First-principles data

[DFT-LDA] SnHg2Zn2Te5 (R3m): calculated smallest direct gap = 0.254 eV
[TPSSh] orthorhombic AgNCO (Cmcm, #63): calculated smallest direct gap = 3.096 eV
[GW (G₀W₀@PBE)] monoclinic bismuth sulfobromide (P21/m, #11): calculated smallest direct gap = 2.824 eV; vs experimental value: BiSBr (Pnma): smallest direct gap = 1.97 eV (nanostructure, diffuse reflectance)
[HSE] tetragonal Ba2HfS2Se2 (I4/mmm, #139), biaxially strained by -1.2% in the (001) plane: calculated smallest direct gap = 1.390 eV, energy relative to the unstrained cell = 3.808 meV/atom, mean in-plane stress, positive in tension = -1.815 GPa